Calculated properties

- triclinic Sr2Pt8Sb5P7 (space group P1): PET-OMat-S (machine-learned potential) compression modulus 113 GPa
- MoW2Pt6Cu3 (space group Cmmm): optPBE-vdW atomic volume 14.9 Å^3/atom
- tetragonal Ti2NbRu3 (space group P4/mmm), Pd atom occupying a Ru lattice site (site 3 of 4), doped with 4.17% palladium: DFT (PBEsol) (remark: doubtful: the cells may differ in a second way, such as a distortion that only some of them made, so their differences needn't come from the stated change) density of states within about 0.4 eV of the Fermi energy 0.648 states/eV per atom
- monoclinic MnFe2Ni3 (space group C2/m): MACE-MPA-0 (machine-learned potential) ΔEf 0.01 eV per atom
- orthorhombic AlSb (space group Cmcm): DFT (PBEsol) atomic volume 22.5 Å^3/atom [experiment: AlSb (F-43m): volume = 28.86 Å³/atom (diffraction)]
- trigonal TaSn2 (space group P3_112), neutral O at an interstitial site, 27-atom host supercell: MVS density of states within about 0.4 eV of the Fermi energy 0.351 states/eV per atom
- (11-20) rhombohedral NaRhSe2 surface (space group R-3m), thickness t = 7.6 Å: DFT-LDA ionization potential 4.58 eV
- (110) cubic Zr surface (space group Fm-3m), thickness t = 11.0 Å: PBEsol+SOC surface energy 1.83 J/m^2 [experiment: Zr (α (hcp), P63/mmc): mean surface energy = 1.9 J/m²]
- tetragonal TiCoNi2Al4 (space group P4/mmm), neutral Co-on-Al antisite defect, 32-atom host supercell: HSE06 hybrid DFT density of states within about 0.4 eV of the Fermi energy 0.340 states/eV per atom
- trigonal YInSe3 (space group P3m1), 2D sheet, layer count 1: r2SCAN+D3(BJ) ΔEf -1.35 eV per atom
- ZrSnS2Se2 (space group P-1), Al substituting for Sn, 1 in 4: r2SCAN+D3(BJ) lattice constant a 3.676 Å, lattice parameter b 6.483 Å, lattice parameter c 12.67 Å, mean distance between the dopant and its 6 nearest neighbours 2.531 Å, relative change in mean atomic volume -2.457 %
- tetragonal CaGa4 (space group I4/mmm), Na atom occupying a Ca lattice site, substituted fraction x = 1/9: HSE06 hybrid DFT (remark: doubtful) density of states within about 0.4 eV of the Fermi energy 0.216 states/eV per atom
- (110) tetragonal YInBi2 surface (space group P4/mmm), thickness t = 8.8 Å: DFT-LDA work function φ 4.04 eV
- cubic YSc7 (space group Fm-3m), neutral Y vacancy defect, 32-atom host supercell: r2SCAN meta-GGA density of states within about 0.4 eV of the Fermi energy 1.853 states/eV per atom
- orthorhombic V3C (space group Pnma): rev-vdW-DF2 (remark: doubtful: it includes the strain energy of another functional's geometry) ΔEf -0.37 eV per atom
- Zr3NbN3 (space group Cmcm), (001) surface, 9.2 Å film: r2SCAN meta-GGA mean nearest-neighbor separation 2.187 Å, z_max − z_min of the slab's atomic positions 7.062 Å, shortest interatomic distance d_min 2.123 Å
- (11-20) hexagonal TiVC2 surface (space group P6_3/mmc), thickness t = 7.4 Å: r2SCAN meta-GGA mean nearest-neighbor separation 1.938 Å, z_max − z_min of the slab's atomic positions 6.124 Å, shortest interatomic distance d_min 1.524 Å
- monoclinic InAl5As5Sb (space group Cm), neutral Al vacancy defect (site 4 of 5), 36-atom supercell, referenced to the pure elements: DFT (PBEsol) (remark: doubtful) energy of formation 2.88 eV
- (001) cubic Ti3Zn2N surface (space group P4_132), thickness t = 5.1 Å: DFT (PBEsol) density of states within about 0.2 eV of the Fermi energy 1.106 states/eV per atom
- triclinic NbVO5 (space group P-1): AM05 (remark: doubtful: it includes the strain energy of another functional's geometry) alloy formation enthalpy from the C2/c parent compounds Nb2O5 and V2O5 11.54 meV per atom
- (10-10) rhombohedral Cs3Rb2AuBi2 surface (space group R-3m), thickness t = 9.1 Å: r2SCAN+D4 work function φ 2.00 eV
- Mg2PdO4 (space group Imma), neutral Mg vacancy (4-fold site), 56-atom cell, from the pure elements: r2SCAN+D3(BJ) energy of formation 8.81 eV
- Y2RuNiGa4 (space group Amm2), La substituting for Y (next to 10 Ga and 3 Ni), 1 in 8: PET-OMAD-S (machine-learned potential) energy of substitution 0.45 eV
- (111) cubic Rb2ReI6 surface (space group Fm-3m), thickness t = 13.0 Å: TASK (remark: not the ground state) ionization potential 5.87 eV
- MnFe2Ni (space group R-3m): r2SCAN meta-GGA (remark: doubtful; without LO-TO splitting) highest phonon wavenumber at q = 0 (without LO–TO splitting) 282 1/cm
- orthorhombic Cs2TiP2 (space group Ibam): HSE06 hybrid DFT calculated maximum gap around the Fermi energy 1.025 eV, calculated E_gap (HOMO-LUMO) 1.025 eV
- Rb2CrH5 (space group P4/mmm), Co substituting for Cr, 1 in 4: r2SCAN+rVV10 (remark: not the ground state) net μ_spin per cell 9 Bohr magnetons, highest spin moment of any atom 2.366 Bohr magnetons
- chalcopyrite CuAlTe2, Ta atom occupying an Al lattice site, substituted fraction x = 1/8: PET-OMat-S (machine-learned potential) energy of substitution 2.66 eV
- (001) tetragonal Ti3CN2 surface (space group P4/nmm), thickness t = 12.7 Å: MACE-MPA-0 (machine-learned potential) surface energy 2.21 J/m^2
- ZrCoSi (space group P4/nmm): PBEsol+DMFT calculated VBM–CBM gap 0.00 eV
- CaZnSn (space group Pnma), (001) surface, 4.0 Å film: HSE06 hybrid DFT calculated VBM–CBM gap 0.81 eV
- (10-10) hexagonal UPdSn surface (space group P6_3/mmc), thickness t = 8.5 Å: r2SCAN meta-GGA work function φ 4.63 eV